Calculated properties

As measured, C (Immm) has a density of 2.25 g/cm³ (3D-polymerized body-centred orthorhombic, phase C, polycrystal, quenched from 13 GPa, 670 K, direct density measurement). As measured, C (diamond, Fd-3m) has a cohesive energy of 7.43 eV per atom (0 K). r2SCAN+rVV10 predicts that C (Immm) has a density of 1.95 g/cm3, an energy above the lowest-energy combination of other phases of 426 meV/atom and a cohesive energy of 7.28 eV atom⁻¹.
r2SCAN predicts that a (10-11) slab of BaCuGe (P-6m2) has a γ_surf of 0.65 J m-2.
r2SCAN+rVV10 predicts that AgCuHgSiS4 (I-4) has a max. principal κL (300 K, BTE, r2SCAN) of 0.83 W/(m K).
r2SCANh gives In2MoO6 (P321) a static εr of 28.7.
Measurements on Sb2Te3 (R-3m) find a bulk modulus of 36.1 GPa (alpha, rhombohedral, powder, equation of state from earlier experiments). r2SCAN+rVV10 gives tellurantimony (Sb2Te3) a bulk modulus K of 31 GPa.
r2SCAN predicts that GdI2Br (C2/m) has a volume per atom of 45.1 Å3/atom.
time-dependent LDA predicts that EuIr2Si2 (I4/mmm) has a main EELS peak energy (TDDFT) of 20.2 eV.
phonons alone in r2SCAN, at 300 K gives YZn11Al (Imm2) (spin-orbit: if heavy) a ρph(300 K) of 11.48 μΩ cm and a r2SCAN electron mean free path at room temperature, including any spin-orbit correction of 13.7 nm.
r2SCAN predicts that NbWB2 (Amm2) has a net magnetic moment μ of 0.00 μ_B/atom.
r2SCAN predicts that CuInSeS (Cc) (carriers: holes, per-atom: 0.05) has a superconducting critical temperature Tc at a hole concentration of 0.05 per atom in r2SCAN of 0.0 K, a Tc (anisotropic, r2SCAN, 0.05 holes/atom) of 0.0 K, a r2SCAN electron-phonon coupling constant λ at a doping of 0.05 holes per atom of 0.116 and a logarithmic average phonon frequency ω_log at 0.05 holes per atom in r2SCAN of 10.9 meV.
HSE06 gives MgZnTe2 (P-4m2) (temperature: 300) a κL along the highest-κL direction (BTE, HSE06, 300 K) of 12.25 W/(m K), an average isotopically pure lattice thermal conductivity at room temperature (BTE, HSE06) of 12.16 W/(m K), a 4ph share of the total scattering rate of heat-carrying phonons at room temperature (HSE06 phonon BTE) of 18.8 %, a phonon mean free path at 50% cumulative lattice thermal conductivity at room temperature (BTE, HSE06) of 207.2 nm, a lattice thermal conductivity along the a axis at room temperature from the Boltzmann transport equation with HSE06 of 12.25 W/(m K) and a lattice thermal conductivity along the b axis at room temperature from the Boltzmann transport equation with HSE06 of 12.25 W/(m K).
phonons alone in r2SCAN, at 300 K gives ZrTi5C6 (C2/m) a r2SCAN electron mean free path at room temperature, including any spin-orbit correction of 19.3 nm and a r2SCAN electron-phonon resistivity at room temperature, SOC-corrected where applicable of 14.90 μΩ cm.
r2SCAN gives trirutile NiTa2O6 a density of 8.45 g/cm3, an energy above the lowest-energy combination of other phases of -32 meV/atom and a cohesive energy of 6.87 eV atom⁻¹.
r2SCAN predicts that LuNb2B4 (Immm) has an enthalpy of formation of -0.79 eV atom⁻¹.
r2SCAN predicts that LuCo3Be2 (P6/mmm) has a density of 8.45 g/cm3, an energy above the lowest-energy combination of other phases of -4 meV/atom, a cohesive energy of 4.58 eV atom⁻¹ and a D(EF) of 0.42 per eV per atom.
r2SCAN predicts that YAuS2 (P6_3/mmc) has an enthalpy of formation of -1.50 eV atom⁻¹.